Calculated properties

Compound, Space group, System, Theory, Result, experiment
NiSeS, "Pmn21, no. 31", -, r2SCAN, site magnetic moment (max.) 1.23 Bohr magnetons; saturation magnetization 0.00 T; magnetic energy difference ΔE = E_other − E_FM (lowest-energy other order) -140.7 meV per magnetic atom, -
vanadyl phosphate, "P4/nmm, no. 129", -, r²SCAN+U, cell volume per atom 12 Å³/atom, VO(PO4) (Pnma): volume = 11.87 Å³/atom (diffraction)
Mg2CuGa3, "P63/mmc, no. 194", -, r2SCAN, cell volume per atom 17 Å³/atom, -
KOsCl6, "I-4, no. 82", -, r2SCAN, density 3.11 g/cm³; signed distance to the hull of all other phases (positive above) -52 meV atom⁻¹; energy of cohesion 3.18 eV atom⁻¹, -
La3AgSiS7, P63, -, HSE06, calculated minimum direct energy gap 2.93 eV; density 4.68 g/cm³; signed distance to the hull of all other phases (positive above) -30 meV atom⁻¹, -
Tl2PtS2, "Immm, no. 71", -, r²SCAN+rVV10, magnetization M 0.0 μB/atom, -
Li2MgCo3O8, "C2/m, no. 12", -, r²SCAN+U, ΔH_f -1.5 eV atom⁻¹, -
CrTi2O5, "Cmcm, no. 63", -, PBE, cell volume per atom 12 Å³/atom, CrTi2O5 (C2/c): volume = 10.37 Å³/atom (diffraction)
MgMnSe2, "P2221, no. 17", -, r2SCAN, magnetization M 0.0 μB/atom, -
Cu2AlBS4, "Pc, no. 7", -, HSE06, calculated minimum direct energy gap 3.47 eV, -
BiCuSeCl2, "Cmcm, no. 63", -, r²SCAN+rVV10, ΔH_f -0.7 eV atom⁻¹, -
CmB6, "Pm-3m, no. 221", -, r2SCAN, ΔH_f -0.5 eV atom⁻¹, -
KY2SbSe2, P-3m1, -, r2SCAN, density 4.65 g/cm³; energy of cohesion 4.60 eV atom⁻¹, -
CaAlGeH, "P3m1, no. 156", -, PBE, calculated minimum direct energy gap 1.30 eV, -
Be4SeF6, "F-43m, no. 216", -, r²SCAN+rVV10, density 2.19 g/cm³; signed distance to the hull of all other phases (positive above) 118 meV atom⁻¹; energy of cohesion 5.08 eV atom⁻¹, -
NaBaP, "P-62m, no. 189", -, PBE, density 3.69 g/cm³; signed distance to the hull of all other phases (positive above) -76 meV atom⁻¹; energy of cohesion 2.96 eV atom⁻¹, -
Pb2Sn3Te5, "R-3m, no. 166", -, r2SCAN, ΔH_f -0.4 eV atom⁻¹, -
iron(III) fluoride, "Pmmm, no. 47", -, r²SCAN+U, ΔH_f -2.6 eV atom⁻¹, "FeF3 (trigonal, R-3c): formation enthalpy = -1042 kJ/mol"
MnCr4VS8, "C2/m, no. 12", -, r2SCAN, ΔH_f -1.1 eV atom⁻¹, -
L21 Co2MnSn, -, -, PBE, site magnetic moment (max.) 3.15 Bohr magnetons; saturation magnetization 1.09 T; absolute spin polarisation at the Fermi level 76 %; magnetic energy difference ΔE = E_other − E_FM (lowest-energy other order) 126 meV per magnetic atom, "ordered moment = 4 μB (L2_1, for Mn); Co2MnSn (Fm-3m): saturation magnetisation = 0.993 T (298 K, effective magnetisation, includes small anisotropy contribution; 100 nm film, ferromagnetic resonance)"
RbMnH3, P63/mmc, -, r2SCAN, magnetization M 0.0 μB/atom, -
Ti3FeIr4B2, P4/mbm, -, r2SCAN, ΔH_f -0.8 eV atom⁻¹, -
EuSiF6, "R-3, no. 148", -, r2SCAN, calculated E_g 1.6 eV, -
LiTi3O5, "Cm, no. 8", element: Li, derived from the filling of voids (a learned potential's choice of filling), gravimetric capacity when filled with Li 113 mAh/g, -